Computed values

Pd3Ni3GeSi2 (P-6) by SevenNet-l3i5 (machine-learned potential) (remark: without LO-TO splitting) => highest phonon wavenumber at q = 0 (without LO–TO splitting) 350 cm^-1
tetragonal AlPt2 (I4/mmm, tetragonal) by AM05 (remark: without LO-TO splitting) => highest phonon wavenumber at q = 0 (without LO–TO splitting) 358 cm^-1
hexagonal Li2InGaO4 (P-6m2, hexagonal) by PBE (remark: without LO-TO splitting) => highest phonon wavenumber at q = 0 (without LO–TO splitting) 909 cm^-1
chalcopyrite CuGaTe2 (I-42d, tetragonal), (001) in-plane biaxial strain of -0.8% by PBE (remark: without LO-TO splitting) => highest phonon wavenumber at q = 0 (without LO–TO splitting) 197 cm^-1
orthorhombic SiGe (Pmma, orthorhombic), +5.4% shear, axes [010] and [100] by GFN1-xTB (tight binding) (remark: without LO-TO splitting) => highest phonon wavenumber at q = 0 (without LO–TO splitting) 432 cm^-1; vs observed: Si0.5Ge0.5 (diamond-type random alloy, Fd-3m): highest zone-centre phonon = 490 cm⁻¹ (film, 300 K, Raman scattering)
WMoS2Se2, atomically thin sheet, under an in-plane biaxial strain of +3.2% by PET-OMAD-S (machine-learned potential) (remark: without LO-TO splitting) => highest phonon wavenumber at q = 0 (without LO–TO splitting) 413 cm^-1
hexagonal ZnTe (P6422, hexagonal) by PBE (remark: without LO-TO splitting) => highest phonon wavenumber at q = 0 (without LO–TO splitting) 185 cm^-1; vs observed: ZnTe (zinc blende, F-43m): highest zone-centre phonon = 177 cm⁻¹ (single crystal, 300 K, off-resonance Raman)
tetragonal Ca2TiCrO6 (P4/mmm, tetragonal) by PET-OMat-S (machine-learned potential) (remark: without LO-TO splitting) => highest phonon wavenumber at q = 0 (without LO–TO splitting) 692 cm^-1
tetragonal GaAlBi2 (P-4m2, tetragonal) by r2SCAN (remark: without LO-TO splitting) => highest phonon wavenumber at q = 0 (without LO–TO splitting) 292 cm^-1
orthorhombic KCNTe (Pbcm, orthorhombic) by PET-OMAD-S (machine-learned potential) (remark: without LO-TO splitting) => highest phonon wavenumber at q = 0 (without LO–TO splitting) 2047 cm^-1
tetragonal Pb2SnTiO6 (I4mm, tetragonal) by MACE-MPA-0 (machine-learned potential) (remark: without LO-TO splitting) => highest phonon wavenumber at q = 0 (without LO–TO splitting) 777 cm^-1
orthorhombic InSbPAs (Pmm2, orthorhombic), in the unit cell of InGaPAs by PBEsol (remark: without LO-TO splitting) => highest phonon wavenumber at q = 0 (without LO–TO splitting) 355 cm^-1
NaScMn4As4 (C2/m) by MACE-MPA-0 (machine-learned potential) (remark: without LO-TO splitting) => highest phonon wavenumber at q = 0 (without LO–TO splitting) 273 cm^-1
CoPdCu (P-3m1) by MACE-MPA-0 (machine-learned potential) (remark: without LO-TO splitting) => highest phonon wavenumber at q = 0 (without LO–TO splitting) 235 cm^-1
rhombohedral Mn3Fe3O8 (R-3m, rhombohedral) by MACE-MPA-0 (machine-learned potential) (remark: not the ground state; without LO-TO splitting) => highest phonon wavenumber at q = 0 (without LO–TO splitting) 555 cm^-1
tetragonal Zn4SnSiO8 (I-4, tetragonal), (110) in-plane biaxial strain of -0.5% by rigid-ion Morse (force field) (remark: without LO-TO splitting) => highest phonon wavenumber at q = 0 (without LO–TO splitting) 850 cm^-1
monoclinic ZnGa6SiN8 (Pm, monoclinic) by MACE-MPA-0+D3(BJ) (machine-learned potential) (remark: without LO-TO splitting) => highest phonon wavenumber at q = 0 (without LO–TO splitting) 858 cm^-1
Au2PdNiSi4 (Pm) by MACE-MPA-0 (machine-learned potential) (remark: without LO-TO splitting) => highest phonon wavenumber at q = 0 (without LO–TO splitting) 315 cm^-1
rhombohedral BaSn3O6 (R3m, rhombohedral) by MACE-MPA-0 (machine-learned potential) (remark: without LO-TO splitting) => highest phonon wavenumber at q = 0 (without LO–TO splitting) 584 cm^-1
zinc-blende CdTe (F-43m) by PBE (remark: without LO-TO splitting) => highest phonon wavenumber at q = 0 (without LO–TO splitting) 131 cm^-1; vs observed: highest zone-centre phonon = 141 cm⁻¹ (Raman scattering)
trigonal IrCu2 (P-3m1, trigonal), (0001) in-plane biaxial strain of -1.5% by PBE (remark: without LO-TO splitting) => highest phonon wavenumber at q = 0 (without LO–TO splitting) 237 cm^-1
WZ InP, +4.5% axial strain along [0001] at fixed cross-section by GFN1-xTB (tight binding) (remark: without LO-TO splitting) => highest phonon wavenumber at q = 0 (without LO–TO splitting) 315 cm^-1; vs observed: unstrained InP (zinc blende, F-43m): highest zone-centre phonon = 302 cm⁻¹ (confocal micro-Raman)
monoclinic Sn2Si4CGe5 (Cm, monoclinic) by PET-MAD-S 1.6 (machine-learned potential) (remark: without LO-TO splitting) => highest phonon wavenumber at q = 0 (without LO–TO splitting) 565 cm^-1
WZ GaAs by PBE (remark: without LO-TO splitting) => highest phonon wavenumber at q = 0 (without LO–TO splitting) 258 cm^-1; vs observed: GaAs (P63mc): highest zone-centre phonon = 267 cm⁻¹ (nanostructure, Raman scattering at room temperature)
orthorhombic HfZrO4 (Cmmm, orthorhombic), under uniaxial strain of -0.8% in the [001] direction by PBEsol (remark: without LO-TO splitting) => highest phonon wavenumber at q = 0 (without LO–TO splitting) 786 cm^-1
In5Sb4Bi (R3m) by PET-OMat-S+D3(BJ) (machine-learned potential) (remark: without LO-TO splitting) => highest phonon wavenumber at q = 0 (without LO–TO splitting) 175 cm^-1
L12 MgAg3, (001) in-plane biaxial strain of +1% by PBEsol (remark: without LO-TO splitting) => highest phonon wavenumber at q = 0 (without LO–TO splitting) 226 cm^-1
tetragonal InTe (I4/mcm, tetragonal), biaxially strained by +3% in the (001) plane, cell otherwise fixed by PBEsol (remark: without LO-TO splitting) => highest phonon wavenumber at q = 0 (without LO–TO splitting) 180 cm^-1
TiS2 (P-3m1) by LDA (remark: without LO-TO splitting) => highest phonon wavenumber at q = 0 (without LO–TO splitting) 393 cm^-1
PbO, atomically thin sheet, +2% uniaxial strain along the shortest lattice vector by r2SCAN (remark: without LO-TO splitting) => highest phonon wavenumber at q = 0 (without LO–TO splitting) 539 cm^-1
hexagonal BaSn5 (P6/mmm, hexagonal) by MACE-MPA-0 (machine-learned potential) (remark: without LO-TO splitting) => highest phonon wavenumber at q = 0 (without LO–TO splitting) 125 cm^-1
fluorite-type CoSi2 (Fm-3m, cubic), (001) in-plane biaxial strain of -1.5% by AM05 (remark: without LO-TO splitting) => highest phonon wavenumber at q = 0 (without LO–TO splitting) 376 cm^-1